When CsTlI2 (R3m) is calculated with PBEsol, the orientationally averaged electronic relative permittivity εr,∞ is 4.061, the n∞ (orientational average) is 2.015 and the double refraction (ne − no) is -0.040.
When La2OTe2 (Ibam) is calculated with r²SCAN (remark: doubtful), the orientationally averaged electronic relative permittivity εr,∞ is 7.792 and the n∞ (orientational average) is 2.791.
When CsAgCaTe2 (I-4m2) is calculated with mBEEF, the volume per atom is 39.2 Å³ per atom.
When CuMg2GaS4 (I-4) is calculated with PBEsol, the me* is 0.21 m0.
When Pb4SiGe3 (Pmm2) is calculated with PBEsol (remark: without LO-TO splitting), the highest phonon wavenumber at q = 0 (without LO–TO splitting) is 390 cm^-1.
When KRbRuSe2Cl4 (I-4m2) is calculated with MACE-MPA-0 (machine-learned potential) (remark: doubtful: it relaxed to a cell whose proportions differ from the given one's by over 8%), the minimum optical phonon frequency ω_min at the Γ point (imaginary modes negative) is -42.79 cm^-1.
When dilithium peroxide (P4_2/mnm) is calculated with PET-MAD-S 1.6+D3(BJ) (machine-learned potential), the volume per atom is 9.4 Å³ per atom. Experimentally, LiO (P63/mmc) has a volume of 8.37 Å³/atom (diffraction).
When CuAl2-type iron hemiboride (pressurized to 8 GPa) is calculated with SOGGA (remark: without LO-TO splitting), the highest phonon wavenumber at q = 0 (without LO–TO splitting) is 629 cm^-1.